Simulation summary

Crystal, Space group, Case, Method, Remark, Result, experiment
Li3N, Pm-3m, -, PBEsol, -, average volume per atom 14 Å³ per atom, Li3N (P6/mmm): volume = 11.36 Å³/atom (diffraction)
Ba2LaRuO6, R-3, -0.75% biaxial strain in the (0001) plane, r²SCAN+rVV10, not the ground state, maximum site-projected spin moment 2.086 μ_B, "unstrained Ba2LaRuO6 (P-1): ordered moment = 1.96 μB (powder, for Ru, neutron diffraction)"
ordered CdSe0.6Te0.4, "Imm2, No. 44", -, SOGGA11-X, -, computed minimum direct energy gap 2.651 eV, "CdSe0.6Te0.4 (hexagonal, P63mc): band gap = 1.55 eV (film, optical absorption)"
Ag3Pd intermetallic, "I4/mmm, No. 139", -, HSE06, -, lowest q = 0 optical phonon frequency ν_opt (minus sign if imaginary) 114.7 cm-1, -
strontium zinc oxide SrZnO2, "P3121, No. 152", -, r2SCAN, -, lowest q = 0 optical phonon frequency ν_opt (minus sign if imaginary) 47.00 cm-1, -
eta-Hf3N2, R-3m, -, HSE06+D3(BJ), without LO-TO splitting, highest phonon wavenumber at q = 0 (without LO–TO splitting) 553 cm-1, -
Bi2OS2, "P4/nmm, No. 129", "biaxial ε∥ = +3%, (001) plane", vdW-DF-C09, -, average volume per atom 23 Å³ per atom, -
Sr3Bi2Se4Te2, "R-3m, No. 166", -, HISS, -, computed minimum direct energy gap 1.421 eV, -
Ti5Ru intermetallic, "Cmmm, No. 65", [100] axis strained uniaxially by +2%, optB86b-vdW, -, "near-Fermi-level density of states (DOS, window half-width ≈ 0.2 eV) 1.289 states/eV per atom", -
SnTiO3, P21/m, -, PBEsol, -, orientationally averaged effective hole mass (harmonic average) 1.200 mₑ; arithmetic mean of the Voigt and Reuss shear moduli 28.37 GPa; Young's modulus (Voigt–Reuss–Hill average) 70.55 GPa; Poisson's ratio νH in the Hill approximation 0.243; longitudinal wave velocity of the polycrystalline aggregate 4.072 km/s, -
stannite Cu2CdSiTe4, -, "biaxial ε∥ = +1.5%, (001) plane", HSE06, -, computed Eg 1.2 eV, -
ordered AlAs0.5Sb0.5, "C222, No. 21", -, r2SCAN, without LO-TO splitting, highest phonon wavenumber at q = 0 (without LO–TO splitting) 367 cm-1, -